Calculated properties

Q: What does PBE+U give for cubic PbTiO₃?
A: The calculated lowest direct band-gap energy E_dir is 1.990 eV.

Task: estimate the r2SCAN meta-GGA result for Ag₄Te₃ in R-3m.
Answer: average DOS within approximately ±0.2 eV of the Fermi level 0.544 states/eV per atom

Task: estimate the MACE-MPA-0 (machine-learned potential) result for PbZnSTe in R3m.
Answer: formation energy -0.37 eV atom⁻¹

Task: estimate the WC result for Pt₅HgP in P4/mmm.
Answer: average DOS within approximately ±0.2 eV of the Fermi level 0.453 states/eV per atom

Task: estimate the DFT-LDA result for TiTaGe₂Si₂ in C2.
Answer: average DOS within approximately ±0.2 eV of the Fermi level 0.290 states/eV per atom

Task: estimate the DFT-LDA result for WMoS₂Se₂ in P-6m2 (+1.5% [1-100] uniaxial strain) (remark: doubtful).
Answer: electron effective mass 0.52 m0

Task: estimate the MACE-MPA-0 (machine-learned potential) result for Y₄Pd₄AlBi in P4/m.
Answer: formation energy -0.87 eV atom⁻¹

Q: What does DFT (PBE) give for GdLuO3 in P3m1 (on the lattice of LaLuO3)?
A: The average nearest-neighbor distance is 2.303 Å and the ⟨d⟩ from the Gd site to its 7 NNs is 2.456 Å.

Q: What does DFT (PBEsol) give for B₄AlNAs₄ in R3m (remark: doubtful)?
A: The ⟨ε_∞⟩ is 9.215 and the static refractive index n(0) averaged over directions is 3.036.

Q: What does PBE+D3(BJ) give for Cd₂HgZn₃Te₆ in P3m1 (ordered, space group P3m1, 40% unlike pairs) (remark: doubtful: it includes the strain energy of another functional's geometry)?
A: The energy measured from that of the P3m1 ordering with an unlike-pair fraction of 20% is 0.651 meV per atom.

Task: estimate the PW91 result for Mg₂SSe in P-4m2.
Answer: volume per atom 24.9 Å^3/atom

Q: What does DFT (PBE) give for Pb₂ScNbO₆ in Amm2?
A: The m_h* (harmonic average over directions) is 0.541 m0.

Task: estimate the DFT (PBEsol) result for fluorite PrO₂ in Fm-3m (external pressure of 8 GPa).
Answer: magnetic moment per atom 0.33 μ_B/atom

When ZrBr (R-3m) is measured, a = 3.507 Å (ZrCl type).
Task: estimate the PBE+D3(BJ) result for ZrBr in R-3m.
Answer: unit-cell edge length a 3.487 Å, lattice constant c 27.99 Å, calculated density 5.784 g cm⁻³, average nearest-neighbor distance 2.762 Å, shortest Zr nearest-neighbour distance 2.762 Å and longest Zr bond length in the first coordination shell 3.083 Å

Task: estimate the PET-MAD-S 1.6 (machine-learned potential) result for ScCu2 in I4/mmm (-1.6% biaxial strain in the (001) plane) (remark: without LO-TO splitting).
Answer: highest Γ-point phonon frequency 253 cm-1

Task: estimate the HSE06 hybrid DFT result for Pb₂TiRuO₆ in I4/m (+0.8% [001] uniaxial strain).
Answer: maximum site-projected spin moment 1.146 μ_B

Task: estimate the rSCAN result for Cu₂In₂SSe₃ in C2 (remark: doubtful: it includes the strain energy of another functional's geometry).
Answer: formation energy -0.56 eV atom⁻¹

As measured, LiV2O4 (Fd-3m) has a volume of 10.00 Å³/atom (295 K, diffraction).
Task: estimate the vdW-DF result for LiV2O4 in Fd-3m (started as Imma).
Answer: volume per atom 10.6 Å^3/atom

Q: What does PET-MAD-S 1.6 (machine-learned potential) give for hcp Cd (remark: doubtful: it relaxed to a cell whose proportions differ from the given one's by over 8%; without LO-TO splitting)?
A: The highest Γ-point phonon frequency is 88 cm-1.

Task: estimate the revPBE result for a sheet of ZrSnSe4.
Answer: electron work function 5.70 eV

Q: What does DFT (PBE) give for Cu₂InAl₃ in Fmm2?
A: The average DOS within approximately ±0.2 eV of the Fermi level is 0.349 states/eV per atom.

Q: What does DFT (PBE) give for MgCuO3 in R-3?
A: The volume per atom is 10.1 Å^3/atom.

Q: What does PBE0@PBE give for HfSiC₂ in P3m1?
A: The calculated band gap is 2.21 eV.

Task: estimate the r2SCAN meta-GGA result for MgTe in F-43m.
Answer: electron effective mass 0.19 m0